r2SCAN+D4 gives Hf2N3H2 [No. 194] a volume of 10 Å³ per atom.
r2SCAN meta-GGA predicts that Sc4Zr3Ta4C8 [C2/m] has a volume of 15 Å³ per atom.
r2SCAN+rVV10 gives CdIn2SiP4 [No. 121] a volume of 23 Å³ per atom.
r2SCANh predicts that Ca4HfN4 [No. 121] has a volume of 21 Å³ per atom.
r2SCAN meta-GGA gives Pd4Ga3Sb [No. 4] a volume of 16 Å³ per atom.
r2SCAN meta-GGA gives ZrSi [Cmmm] a volume of 19 Å³ per atom. Experimentally, ZrSi (Cmcm) has a volume of 17.49 Å³/atom (diffraction).
r2SCAN meta-GGA gives TlPd3O4 [Fm-3m] a volume of 14 Å³ per atom.
r2SCAN meta-GGA gives Na3La(O2)3 [No. 198] a volume of 12 Å³ per atom.
r2SCAN meta-GGA predicts that Ba8NiPt7Si8 [R3] has a volume of 25 Å³ per atom.
r2SCAN meta-GGA predicts that Mn2As2O7 [No. 15] has a volume of 13 Å³ per atom. Measurements on Mn2As2O7 (C2/m) find a volume of 12.57 Å³/atom (295 K, diffraction).
HSE06 hybrid DFT gives half-Heusler MgNiSb [No. 216] a volume of 18 Å³ per atom.
revTPSS predicts that OsPd12Pt12Cu7 [Pm-3m] has a volume of 14 Å³ per atom.
r2SCAN meta-GGA predicts that CaIr2Al2 [No. 139] has a volume of 18 Å³ per atom.
r2SCAN meta-GGA gives SrY2Zr6N9 [No. 166] a volume of 13 Å³ per atom.
r2SCAN meta-GGA gives NaV8S10 [No. 6] a volume of 17 Å³ per atom.
r2SCAN meta-GGA gives AgTi3S6 [P-31m] a volume of 20 Å³ per atom.
r2SCAN meta-GGA predicts that Co18Au20Ge3 [I4/mmm] has a volume of 14 Å³ per atom.
r2SCAN meta-GGA gives PbZrO4 [No. 4] a volume of 13 Å³ per atom.
r2SCAN+rVV10 predicts that TbIrSe3 [No. 62] has a volume of 21 Å³ per atom.
revTPSS predicts that Y5Si3 [P63/mcm] has a volume of 24 Å³ per atom.
r2SCAN+rVV10 predicts that BeSi3B21As3 [No. 8] has a volume of 10 Å³ per atom.
r2SCAN+rVV10 gives Mn2TaSi [Fm-3m] a volume of 12 Å³ per atom.
r2SCAN meta-GGA gives Fe7Co2 [No. 164] a volume of 11 Å³ per atom.
r2SCAN meta-GGA predicts that Ti4TaC4 [I4/m] has a volume of 11 Å³ per atom.
r2SCAN+rVV10 gives Ba4TiBi4 [No. 15] a volume of 42 Å³ per atom.
r2SCAN+rVV10 gives CsBa4Ge3 [No. 140] a volume of 38 Å³ per atom.
r2SCAN meta-GGA gives HfZrO4 [No. 65] a volume of 13 Å³ per atom.
r2SCAN meta-GGA gives NaAlSi2C3 [P42/mmc] a volume of 12 Å³ per atom.
r2SCAN+rVV10 predicts that Bi2Sc3SbO12 [No. 13] has a volume of 12 Å³ per atom.
r2SCAN meta-GGA predicts that FeIrGaGe [No. 216] has a volume of 14 Å³ per atom.
r2SCAN meta-GGA gives Al2TiO5 [No. 55] a volume of 11 Å³ per atom.
r2SCAN meta-GGA gives Pb7PtCr8O32 [No. 1] a volume of 15 Å³ per atom.